Experimentally, bulk RbI (rocksalt, Fm-3m) has a band gap of 6.1 eV.
Task: estimate the HSE06 result for the (110) surface of CsCl-type rubidium iodide (18.5 Å film).
Answer: calculated smallest direct gap 4.224 eV

Task: estimate the PBE result for the (110) surface of rock salt barium telluride (12.5 Å film).
Answer: calculated smallest direct gap 1.249 eV